DFT results

1. rhombohedral Be₂Zn₃S₅ in R3m: MN12-SX calculated band gap 3.73 eV
2. 4H-tin disulfide, -2% uniaxial strain along [11-20]: HSE06+D3 calculated band gap 2.16 eV [lab value: unstrained SnS2 (4-layer polytype, P63mc): band gap = 2.22 eV (optical absorption)]
3. cubic BaSrAgBi in F4̄3m, +2% biaxial strain in the (111) plane: r2SCAN0 strain energy 4.207 meV per atom, average of the two in-plane principal stresses (tension taken as positive) 1.121 GPa
4. Y10CdAg in I4/mmm: BEEF-vdW calculated band gap 0.00 eV
5. TaHf2S2Se4 in P3m1: r2SCAN+rVV10 near-Fermi-level density of states (DOS, window half-width ≈ 0.2 eV) 0.290 states/eV per atom
6. tetragonal Fe₃Ir₄Si in I4/mmm: OFR2 magnetization M 0.00 Bohr magnetons per atom
7. rhombohedral NbV₂C₂ in R3̄m: GGA-PBEsol formation enthalpy -0.56 eV/atom
8. hexagonal CaPdO₃ in P6₃/mmc, at 8 GPa: r²SCAN directionally averaged hole effective mass (harmonic mean) 1.953 m_0